First-principles data

Compound, Space group, Case, Theory, Remark, Result, measured
C₂H₈ClNOGe, P1̄, at 4.5 GPa, HSE06+D3, -, average volume per atom 8.7 Å3/atom, -
ordered Cd₀.₅Zn₀.₅Te, R3m, "-3% biaxial strain in the (0001) plane, other dimensions held", GGA-PBEsol, -, mean distance to the closest neighbouring atom 2.623 Å; d_min(Cd–first shell) 2.720 Å; longest Cd–neighbour distance in the first coordination sphere 2.740 Å, -
Hf₃VS₈, R3̄m, -, r²SCAN+D3(BJ), doubtful: it includes the strain energy of another functional's geometry, E_f -1.64 eV/atom, -
Mo15Sn2Se19, R-3c, -3% biaxial strain in the (0001) plane, GGA-PBEsol, -, lowest optical phonon frequency at Γ (imaginary shown as negative) 30.33 cm^-1, -
Cs2TlBiCl6, Fm-3m, -, DFT-LDA, -, average volume per atom 33.7 Å3/atom, -
BeHg₃S₂Se₂, R3m, -, HSE, -, computed E_g 0.52 eV, -
CsKMoBr6, F-43m, -, r²SCAN, -, E_f -1.46 eV/atom, -
GeSi5, Fmm2, on the lattice of SnSi5, r²SCAN, -, mean distance to the closest neighbouring atom 2.421 Å; average distance from the Ge site to its 4 nearest neighbors 2.474 Å, -
Mg3N2, P-3m1, -, TM, -, average volume per atom 11.4 Å3/atom, -
Pt₅Sn₂, P4/mmm, -, GGA-PBEsol, without LO-TO splitting, top zone-centre optical mode 209 cm^-1, -
Pb2CdSnS4, R-3m, -, SCAN, doubtful: it includes the strain energy of another functional's geometry, E_f -0.57 eV/atom, -
Sc4Se3Te3, R-3m, -, HSE06+D3(BJ), -, computed E_g 0.97 eV, -
BaF₂, P4/nmm, -1% uniaxial strain along [110], HSE, -, computed E_g^dir 8.475 eV; elastic strain energy 0.200 meV atom⁻¹; uniaxial tensile stress (negative in compression) -0.356 GPa, unstrained BaF2 (Fm-3m): smallest direct gap 11.0 eV (far-UV reflectance)
NbPt₃S₃Se₅, P3m1, +0.75% uniaxial strain along [0001], HSE06+D3(BJ), -, electronic DOS in a window of about ±0.4 eV centered on the Fermi energy 0.229 states/eV per atom, -
C26H18Se2, P-1, at 2 GPa, r²SCAN+D3(BJ), -, computed E_g 1.90 eV, -
BaV₃O₈, C2/m, -1% biaxial strain in the (001) plane, BEEF-vdW, -, computed E_g 0.00 eV, -
TiMo3Co8, P3m1, -, PET-OMat-S (machine-learned potential), -, lowest optical phonon frequency at Γ (imaginary shown as negative) 33.15 cm^-1, -
ordered BeSnP₁.₅Sb₀.₅, C2, -, r²SCAN, -, E_f -0.19 eV/atom, -
Rb₂CdSiTe₄, I4̄2m, -, PET-OMAD-S (machine-learned potential), -, E_f -0.58 eV/atom, -
Mg2Pb3SSe4, R3m, -, vdW-DF-C09, -, directionally averaged hole effective mass (harmonic mean) 1.240 m₀, -
Hf₂FeN, P6₃/mmc, -, r²SCAN, -, magnetization M 0.29 Bohr magnetons per atom, -
B4BiAsSb2, Amm2, +1.6% biaxial strain in the (001) plane, r²SCAN, -, "50th-percentile optical transition energy 4.654 eV; elastic strain energy 5.863 meV atom⁻¹; average in-plane normal stress (+ tensile, − compressive) 3.314 GPa", -
ScHf₂NbO₈, I4̄m2, -, HSE, -, computed E_g^dir 4.254 eV; directionally averaged hole effective mass (harmonic mean) 2.616 m₀, -
TlMnOSe, P4/nmm, -, r²SCAN+rVV10, -, magnetization M 0.98 Bohr magnetons per atom, -
CsAgCdSe₂, I4̄m2, -, BLYP, -, Hill shear modulus 7.99 GPa; modulus of elasticity (Hill average) 20.96 GPa; elastic modulus C11 43.52 GPa; elastic modulus C12 6.52 GPa; elastic modulus C13 10.35 GPa, -
MgCoCl₃I, P1, -, PET-OMat-S (machine-learned potential), -, average volume per atom 34.3 Å3/atom, -
Gd₃Ga₅O₁₂ garnet, -, -, GGA-PBEsol, -, VRH Poisson's ratio 0.292; longitudinal wave velocity of the polycrystalline aggregate 6.200 km/s; polycrystalline shear wave velocity 3.361 km/s; Debye characteristic temperature from elastic data 490.9 K, "Poisson's ratio 0.28 (garnet, single crystal), longitudinal speed of sound 6.4 km/s (garnet, single crystal, 293 K, Hill average of single-crystal constants, adiabatic, ultrasonic pulse), transverse speed of sound 3.528 km/s (garnet, single crystal, 293 K, Hill average of single-crystal constants, adiabatic, ultrasonic pulse), Debye temperature 515 K (garnet, from elastic constants)"
TaNbGe, P6̄2m, -, GGA-PBEsol, -, density ρ 11.52 g/cc; mean distance to the closest neighbouring atom 2.641 Å; a 7.143 Å; lattice parameter c 3.390 Å; average distance from the Nb site to its 4 nearest neighbors 2.600 Å, -
Al₂GaSe₃, C2/m, -, PET-OMAD-S+D3(BJ) (machine-learned potential), -, bulk modulus B_0 33 GPa, -
Ba2SrZn3In9, Fmm2, -, GGA-PBEsol, -, E_f -0.37 eV/atom, -
PtNi₄, I4/m, "+2.4% biaxial strain in the (001) plane, other dimensions held", v2-sregTM, -, magnetization M 0.64 Bohr magnetons per atom, -
Y₂Ga₂Se, R3̄m, -, PET-MAD-S 1.6 (machine-learned potential), -, average volume per atom 22.4 Å3/atom, -